With MACE-MPA-0 (machine-learned potential), we obtain for GaYO3 (C2/m) a volume of 13.0 Å³/atom.
Calculations on Al8Ni4Co3Rh (P4/mmm) (-1.2% [001] uniaxial strain) with LDA yield a mean transverse strain of 0.501 %.
Calculations on Mo2TaN3 (P-6m2) with PBEsol yield a density of states within about 0.4 eV of the Fermi level of 0.402 states/eV per atom.
Experimentally, unstrained Nb2O5 (phase not stated) has an electron mass of 3 m_e (density-of-states). With r2SCAN, we obtain for Nb2O5 (Cmmm) (+2% uniaxial strain along [001], other dimensions held) (remark: doubtful) a mean electron effective mass of 0.43 m_e.
With PBEsol, we obtain for SnPdAg2 (Pm) ((001) biaxial strain, ε_∥ = +2%, ε_⊥ = 0) a density of states within about 0.2 eV of the Fermi level of 0.415 states/eV per atom.
With r2SCAN, we obtain for InMo3Te3 (P6_3/m) (-1.5% biaxial strain parallel to (0001)) a volume of 25.6 Å³/atom.
With HSE06, we obtain for GaMnSe2I (P2/m) a largest spin moment on one atom of 4.479 μB.
Calculations on ordered Hf0.25Ti0.75O2 (Cmmm) (+1% [100] uniaxial strain) with PBE yield a hole mass (harmonic mean over directions) of 3.111 m_e, an energy relative to the unstrained cell of 1.132 meV/atom and a uniaxial stress, positive in tension of 3.529 GPa.
Calculations on CuPt-ordered In0.5Ga0.5Sb with PBEsol (remark: doubtful) yield a shear modulus (Hill average) of 22.89 GPa, a Young's modulus (Hill average) of 58.96 GPa, a Poisson's ratio (Hill average) of 0.288, a Vickers hardness (empirical estimate) of 3.457 GPa, a longitudinal speed of sound in a polycrystal of 3.695 km/s and a transverse speed of sound in a polycrystal of 2.017 km/s.
With LDA, we obtain for a sheet of TaMoSe3Te (remark: doubtful) a work function of 5.64 eV.
Experimentally, unstrained BeCl2 (Ibam) has a volume of 22.58 Å³/atom (diffraction). With r2SCAN+D3(BJ), we obtain for alpha-beryllium chloride (Ibam) (-1% biaxial strain parallel to (100)) a volume of 21.6 Å³/atom.
In the lab, unstrained Ta2O5 (phase not stated) shows a band gap of 3.9 eV. Calculations on Ta2O5 (Pmmn) (-0.5% uniaxial strain along [001]) with PBE0@PBE yield a calculated band gap of 4.67 eV.
With PBE+D3(BJ), we obtain for PtSnS2Se2 (P3m1) (uniaxially strained by +2.4% along [1-100], zero transverse strain) (remark: doubtful: the gap is so narrow that the bands may be crossed or inverted) a calculated smallest direct gap of 1.023 eV.
With r2SCAN, we obtain for ZnNa6S4 (P6_3mc) a formation energy of -1.26 eV/atom.
With r2SCAN, we obtain for MoTi3Si3Ge (Pm) (-3% [100] uniaxial strain) a lattice constant a of 4.327 Å, a lattice constant b of 3.552 Å, a lattice constant c of 7.570 Å, a density of 5.659 g/cm³, a mean distance to the nearest neighbour of 2.580 Å and a shortest distance from Ge to its first shell of neighbours of 2.631 Å.
Experiment gives Ga0.75In0.25As (alloy, F-43m) a band gap of 1.18 eV (film, strained on GaAs, optical measurement). With PBE0, we obtain for ordered Ga0.75In0.25As (P-43m) a calculated smallest direct gap of 1.605 eV.
Calculations on CuZn4Ca (Cmmm) (+1.5% biaxial strain parallel to (001)) with PBEsol yield a longest distance from Ca to its first shell of neighbours of 3.370 Å and a strain normal to the (001) plane of -0.763 %.
Calculations on ordered InTe0.5S0.5 (R-3m) (at 1.5 GPa) with PBE yield a change in volume of -2.940 %.
With LDA, we obtain for Al2SnCuS5 (P3m1) (at 2 GPa) a volume of 17.1 Å³/atom.
Calculations on Ba3N (P6_3/mcm) with MACE-MPA-0 (machine-learned potential) yield a formation energy of -0.33 eV/atom.
With r2SCAN, we obtain for VTaO5 (P2_1/m) (-2% [100] uniaxial strain) a hole mass (harmonic mean over directions) of 2.329 m_e, an energy relative to the unstrained cell of 4.178 meV/atom and a uniaxial stress, positive in tension of -6.231 GPa.
With LDA, we obtain for Al3NAsSb (P3m1) a formation energy of -0.31 eV/atom.
Calculations on CuMnCl4 (Cmmm) with PET-OMat-S (machine-learned potential) (remark: doubtful: it relaxed to a cell whose proportions differ from the given one's by over 8%; without LO-TO splitting) yield a highest zone-center phonon frequency of 292 cm-1.
With HSE06@PBE, we obtain for zinc orthotellurate (Zn3TeO6) (R3) (-2.4% biaxial strain parallel to (0001)) a calculated smallest direct gap of 3.183 eV.
With PBE, we obtain for ZrNbPb2O6 (P4/mmm) a lowest optical phonon at the zone centre (negative if imaginary) of -75.80 cm⁻¹.
With PBEsol, we obtain for lead metastannate (PbSnO3) (P4mm) (at the lattice parameters of PbTiO3) a lowest optical phonon at the zone centre (negative if imaginary) of 54.09 cm⁻¹ and a mean electronic relative permittivity of 5.882.
With LDA, we obtain for Co2RhFe3 (Pmma) (remark: doubtful: it includes the strain energy of another functional's geometry) a formation energy of 0.10 eV/atom.
Calculations on stannous oxide (SnO) (Pmn2_1) with rev-vdW-DF2 yield an energy relative to the Cmc21 structure of -39.52 meV/atom.
With PBEsol, we obtain for TiGeO4 (Cmmm) (remark: doubtful) a static dielectric constant of 65.2.
Measurements on PbF2 (Fm-3m) find a formation enthalpy of -675.99 kJ/mol (β, 298.15 K). Calculations on PbF2 (Fm-3m) (started as fluorite) with PBE (remark: doubtful: it includes the strain energy of another functional's geometry) yield a formation energy of -2.41 eV/atom.
When Si (Fd-3m) is measured, the smallest direct gap is 3.29 eV (at 300 K, by electroreflectance, on a single crystal). With PBEsol, we obtain for hexagonal diamond silicon a calculated smallest direct gap of 0.966 eV.
With PBE, we obtain for rhombohedral BTO (R3m) (remark: doubtful) a hole mass (harmonic mean over directions) of 1.239 m_e.